Computed values

Formula & Symmetry & System & observed & Method & Remark & Result \\
\hline
PtNi2Cu2Al5 & P4mm & - & - & HSE06 & - & bulk modulus 150 GPa \\
Al6 Ni1 Ti1 & C2 & -2.4% [100] uniaxial strain & - & HSEsol & - & volume 14.4 Å³ per atom \\
Ge1 O8 Pb5 & P-1 & +2% (001) biaxial strain, out-of-plane dimension fixed & - & vdW-DF-cx & - & mean electron effective mass 1.44 electron masses \\
SiC & P3m1 & -1% uniaxial strain along [1-100] & unstrained SiC (phase not stated): electron mass = 0.6 m_e (mean value) & r2SCAN & - & mean electron effective mass 0.35 electron masses \\
Cl1 Cs1 F1 & I4/mmm & - & - & HSE06 & - & computed smallest direct gap 4.837 eV \\
Cd5 Hg2 S1 Te6 & Cm & (001)-plane biaxial strain: +1.2% & - & r2SCAN & - & computed smallest direct gap 0.576 eV \\
EuMg2AgSi & I4mm & - & - & PBEsol & - & net magnetic moment 1.38 μB per atom \\
Au4 Hf1 Sc1 Si2 & Amm2 & (001)-plane biaxial strain: -0.8% & - & r2SCAN & - & volume 17.3 Å³ per atom \\
Fe1 Ga1 Mn6 N2 & Fm-3m & - & - & PBEsol & - & net magnetic moment 0.04 μB per atom \\
ZrRuFeSn & P42/mmc & - & - & MS0 & doubtful: it includes the strain energy of another functional's geometry & energy relative to the F-43m order 18.91 meV/atom \\
Ti & Pm-3n & - & Ti (P63/mmc): volume = 17.66 Å³/atom (diffraction) & MACE-MPA-0 (machine-learned potential) & - & volume 17.3 Å³ per atom \\
Ga3 Hf5 & P6$_3$/mcm & (0001)-plane biaxial strain: +0.8% & - & r2SCAN & - & strain normal to the (0001) plane -0.465 % \\
Pt2 S2 Se1 Te1 & P2$_1$/m & pressure: 2 GPa & - & LDA+SOC & - & density of states within about 0.4 eV of the Fermi level 0.294 states/eV per atom \\
Hf1 S2 Te2 Zr1 & - & two-dimensional crystal, uniaxial strain of +1.5% in the sheet plane, transverse to the shortest primitive vector, no Poisson relaxation & - & PBEsol & without LO-TO splitting & highest zone-center phonon frequency 302 cm⁻¹ \\
Cs5AuO2Te & P4/mmm & +0.75% uniaxial strain along [001] & - & PBEsol & doubtful & mean electron effective mass 0.56 electron masses \\
Sn1 Te3 & P4/nmm & - & - & PET-OMAD-S (machine-learned potential) & - & volume 30.9 Å³ per atom \\
Al4 Cu1 Ni1 Ru2 & P4mm & - & - & r2SCAN+rVV10 & - & volume 12.8 Å³ per atom \\
Ba2YFe3O8 & P4/mmm & -0.75% biaxial strain in the (100) plane & - & CHGNet 0.3.0 (machine-learned potential) & - & energy relative to the unstrained cell 0.605 meV/atom; mean in-plane stress, positive in tension -0.996 GPa \\
Co3NiIn12 & Amm2 & at 1.5 GPa & - & r2SCAN & - & lattice constant a 7.072 Å; lattice constant b 9.592 Å; lattice constant c 9.568 Å; density 8.256 g/cm³; mean distance to the nearest neighbour 2.584 Å; shortest distance from Co to its first shell of neighbours 2.564 Å \\
ZrNi2Cu & I4/mmm & - & - & PBEsol & - & formation energy -0.34 eV per atom \\
Tl1 Y3 & Pm-3m & (111)-plane biaxial strain: -0.75% & - & PBEsol & - & density of states within about 0.2 eV of the Fermi level 1.403 states/eV per atom; mean Fermi velocity 2.413 10⁵ m/s; energy relative to the unstrained cell 0.979 meV/atom; mean in-plane stress, positive in tension -0.822 GPa \\
Al7 Ca1 Mg1 Sr1 & P-4m2 & pressure: 4 GPa & - & r2SCAN & - & computed band gap 0.00 eV \\
MgSc$_2$S$_4$ (magnesium scandium sulfide) & Fd-3m & uniaxial [001] strain of +3%, laterally clamped & - & PET-MAD-S 1.6 (machine-learned potential) & - & energy relative to the unstrained cell 5.969 meV/atom; uniaxial stress, positive in tension 2.931 GPa \\
C10H12P2O4 & P-1 & - & - & HSE06+D3 & - & computed band gap 4.88 eV \\
HfFe5 & F-43m & +2% biaxial strain in the (001) plane, other dimensions held & - & LDA & - & density of states within about 0.2 eV of the Fermi level 1.090 states/eV per atom; spin polarisation near the Fermi level -25.92 %; largest spin moment on one atom 2.745 μB; magnetocrystalline anisotropy (positive for an easy axis) -0.010 meV/atom; magnetocrystalline anisotropy per volume (positive for an easy axis) -0.134 MJ/m³; orbital moment of the most magnetic element 0.065 μB \\
Ga1 O12 V3 Y4 & P-1 & same cell size and shape as Y$_4$Al$_3$GaO$_{12}$ & - & r2SCAN & - & mean distance to the nearest neighbour 1.990 Å; mean distance from the V site to its 6 nearest neighbours 1.962 Å \\
B12 Ta1 & Fm-3m & - & - & BEEF-vdW & - & bulk modulus 244 GPa \\
In4 Y1 & P2$_1$/m & - & - & r2SCAN & - & density of states within about 0.2 eV of the Fermi level 0.388 states/eV per atom \\
Cd2AlNS2 & Cmc21 & on the lattice of Zn2AlNS2 & - & TPSSh & - & computed smallest direct gap 2.816 eV \\
Bi2 Pb1 S4 & Cmcm & - & - & TPSS & - & median energy of the optical transitions 3.050 eV \\
Ag1 Al2 Au1 O4 & C2 & - & - & HSE06+D3 & doubtful: it relaxed to a cell whose proportions differ from the given one's by over 8% & computed smallest direct gap 3.209 eV \\
Pd1 Rh1 Ti6 & Pm-3 & same cell size and shape as V$_6$RhPd & - & r2SCAN & - & bulk modulus 274 GPa \\